K2CaZnF6 (Fm-3m)
functional: GGA-PBEsol
modulus of rigidity (Hill average): 26.62 GPa
Young's modulus (Voigt–Reuss–Hill average): 70.22 GPa
elastic stiffness constant C11: 120.9 GPa
elastic stiffness constant C12: 36.53 GPa
elastic stiffness constant C44: 19.39 GPa

tetragonal Pt4Ru (I4/m, no. 87)
functional: HSE
calculated bandgap energy: 0.0 eV

rhombohedral NbLu2NaO6 (R3, no. 146)
functional: HSE
volume per atom: 13 Å³ per atom

trigonal SnSi5C4Ge2 (P3m1, no. 156)
functional: r2SCAN-L
calculated bandgap energy: 0.0 eV

TiIr3 (R-3m)
functional: PET-OMAD-S (machine-learned potential)
modulus of rigidity (Hill average): 182.4 GPa
Young's modulus (Voigt–Reuss–Hill average): 453.9 GPa
elastic stiffness constant C11: 467.8 GPa
elastic stiffness constant C12: 209.2 GPa
elastic stiffness constant C44: 229.8 GPa
Poisson's ratio (Voigt–Reuss–Hill average): 0.244

orthorhombic PdRb2Se2 (Immm, no. 71)
functional: GW (G0W0@r2SCAN)
calculated direct band gap: 2.733 eV

orthorhombic CuIrZr (Cmcm, no. 63), at 10 GPa
functional: GGA-PBEsol
remark: without LO-TO splitting
highest-frequency Γ mode without LO–TO splitting: 261 cm⁻¹

In4SbPBi2 (I-4)
functional: r²SCAN
remark: without LO-TO splitting
highest-frequency Γ mode without LO–TO splitting: 289 cm⁻¹

tetragonal Zn2CdMgTe4 (P-42m, no. 111)
functional: r²SCAN
calculated bandgap energy: 1.8 eV

tetragonal ordered In0.25Al0.75As (I-42m, no. 121), in the InAl3P4 lattice
functional: DD-RSH-CAM
calculated direct band gap: 2.065 eV

tetragonal SnBaN2 (I-42d, no. 122)
functional: PBEsol+D3(BJ)-ATM
ΔH_f: -0.5 eV per atom

In2Ga3P5 (I-4m2), on the lattice of In2Ga3As5
functional: GGA-PBEsol
calculated direct band gap: 0.337 eV
lab value: Ga0.6In0.4P (alloy, F-43m): optical gap = 1.85 eV (approximate, 3.5-4 nm film made by ion implantation on GaP(111), optical absorption)

Ba2SrV2O8 (R-3m)
functional: DD-r2SCANH
calculated bandgap energy: 6.8 eV

SnZnS2 (P-3m1)
functional: PET-MAD-S 1.6 (machine-learned potential)
volume per atom: 20 Å³ per atom

LaMnSi2 (Cmcm)
functional: GGA-PBEsol
volume per atom: 18 Å³ per atom
lab value: volume = 18.86 Å³/atom (293 K, diffraction)

Ge2Sn4Se5Te (P3m1), -1% biaxial strain in the (11-20) plane
functional: N12
volume per atom: 26 Å³ per atom

trigonal HgSiAsH (P3m1, no. 156)
functional: rev-vdW-DF2
K_0: 19 GPa

orthorhombic CdTi2N (Cmcm, no. 63)
functional: PET-OMat-S (machine-learned potential)
volume per atom: 14 Å³ per atom

Mg2In2Se5 (P-3m1)
functional: PBEsol+D3(BJ)
remark: doubtful: it includes the strain energy of another functional's geometry
ΔH_f: -0.8 eV per atom

δ′-NbN
functional: r²SCAN
electronic DOS in a window of about ±0.2 eV centered on the Fermi energy: 0.183 states/eV per atom
average Fermi velocity: 4.490 10⁵ m/s
ħω_p (directional average): 3.065 eV
ħω_p,ab: 2.881 eV
Drude plasma energy ħω_p along the c axis: 3.405 eV
ρ_0λ averaged over transport directions: 25.44 10⁻¹⁶ Ω m²
lab value: NbN (Fm-3m): plasma energy = 9.15 eV (film, Drude-Lorentz fit to a published dielectric function), plasma energy = 8.89 eV (film, Drude-Lorentz fit to a published dielectric function), plasma energy = 7.17 eV (film, 295 K, Drude-Lorentz fit to published optical spectra)

tetragonal CoIr5 (P4/mmm, no. 123)
functional: GGA-PBEsol
electronic DOS in a window of about ±0.4 eV centered on the Fermi energy: 1.048 states/eV per atom
spin polarization around the Fermi energy: -5.57 %
maximum zone-centre vibrational frequency of the computational cell: 256.0 cm⁻¹
largest local spin magnetic moment μ_spin: 1.230 Bohr magnetons

CdAu2Al (P4/mmm)
functional: HSE
calculated bandgap energy: 0.0 eV

monoclinic ordered Si0.5Ge0.5O2 (Cc, no. 9), ε_biax = +1.6% in the (001) plane, all other strains zero
functional: GGA-PBEsol
lowest zone-center optical phonon frequency (negative if imaginary): 33.50 cm⁻¹
average electronic part of the relative permittivity: 2.450
isotropically averaged refractive index n(λ → ∞): 1.565

hexagonal SnZr2 (P63/mmc, no. 194)
functional: MS0
remark: doubtful
electronic DOS in a window of about ±0.2 eV centered on the Fermi energy: 0.338 states/eV per atom